1. MnRu2Sb (Fm-3m): PBEsol+SOC electronic density of states near the Fermi level (within about 0.4 eV) 0.579 states/eV per atom, maximum site-projected spin moment 3.459 μ_B, max. abs. orbital moment on a single atom 0.035 μ_B [experimental value: ordered moment 4.4 μB (for Mn, neutron diffraction)]